hafnium nickel silicide Hf3Ni2Si3 (No. 63), under biaxial strain of -2% in the (001) plane by r²SCAN -> density of states within about 0.4 eV of the Fermi level 0.465 states/eV per atom
intermetallic WMo6 (No. 148), under biaxial strain of -3% in the (0001) plane by MACE-MPA-0 (machine-learned potential) -> energy relative to the unstrained cell 41.50 meV/atom, mean in-plane stress, positive in tension -15.22 GPa
Bi5SbTe6 (P3m1), -1.5% biaxial strain in the (0001) plane by GFN1-xTB (tight binding) -> volume 30.0 Å³/atom
MnFePtNi (Pmmm), -1.5% biaxial strain in the (010) plane by PBE (remark: not the ground state) -> net moment 1.38 μB/atom
ZrNb3Si2Ge2 (No. 25) by PBEsol -> longest distance from Nb to its first shell of neighbours 3.246 Å
indium aluminum nitride InAlN2 (No. 156), 10 GPa by PBEsol (remark: doubtful) -> mean electronic relative permittivity 6.081, long-wavelength refractive index (mean over directions) 2.466
InBiS2 (P-6m2) by PBEsol -> volume 27.9 Å³/atom
2H-WSSe by GFN1-xTB (tight binding) -> bulk modulus 60 GPa
CoAl2O4 (Fd-3m), -3.6% uniaxial strain along [110] by LDA (remark: doubtful) -> mean electron mass 2.23 m_e
tantalum carbide (TaC) (No. 216), 3 GPa by PBE -> calculated band gap 0.00 eV
calcium cadmium zinc antimonide CaCdZnSb2 (No. 156) by rSCAN -> calculated band gap 0.31 eV
BST50 (BaSrTi2O6) (No. 99) by PBEsol -> volume 12.3 Å³/atom
CuAlPBr, freestanding sheet, both in-plane lattice constants changed by -1% by PBE -> mean distance to the nearest neighbour 2.355 Å, height between the outermost atoms 3.721 Å, shortest distance from Al to its first shell of neighbours 2.222 Å, longest distance from Al to its first shell of neighbours 2.222 Å
iron zinc boride Fe2ZnB2 (No. 65) by PBE -> volume 9.3 Å³/atom
titanium niobium vanadium oxide Ti2NbVO8 (No. 12) by CHGNet 0.3.0 (machine-learned potential) -> shear modulus (Hill average) 61.84 GPa, Young's modulus (Hill average) 166.9 GPa, Poisson's ratio (Hill average) 0.350, longitudinal speed of sound in a polycrystal 7.662 km/s, transverse speed of sound in a polycrystal 3.683 km/s, elastic Debye temperature 551.7 K
intermetallic LiPt (No. 198) by PBE (remark: doubtful: it includes the strain energy of another functional's geometry) -> energy of formation -0.36 eV/atom
PtNi3GeSi (P3m1) by TPSS -> density of states within about 0.4 eV of the Fermi level 0.488 states/eV per atom
GeSi2C2 (No. 160) by LDA -> energy of formation 0.57 eV/atom
Ge3Si3N8 (No. 146), under biaxial strain of -1% in the (10-10) plane by PET-OMat-S (machine-learned potential) -> energy relative to the unstrained cell 2.895 meV/atom, mean in-plane stress, positive in tension -4.425 GPa
MgN2 (I4/mmm) by PBE -> density 2.857 g/cm³, mean distance to the nearest neighbour 1.550 Å, lattice constant a 3.346 Å, lattice constant c 5.432 Å, mean distance from the Mg site to its 10 nearest neighbours 2.376 Å
bismuth vanadium sulfide BiVS4 (No. 187), +2.4% [1-100] uniaxial strain by PBE+D3(BJ) -> volume 20.0 Å³/atom
strontium yttrium cobalt oxide SrYCoO4 (No. 65), Amm2-ordered, unlike-pair fraction 67% by PBEsol -> calculated band gap 0.00 eV
cobalt(II) bromide (CoBr2), freestanding sheet, uniaxially strained by +2.4% along a shortest lattice vector by revPBE -> electron affinity 5.49 eV
hexagonal diamond (carbon), +2% (0001) biaxial strain, out-of-plane dimension fixed by PBEsol (remark: without LO-TO splitting) -> top optical phonon 1267 cm-1; vs experiment: unstrained C (diamond, Fd-3m): highest zone-centre phonon = 1333 cm⁻¹ (single crystal, confocal micro-Raman)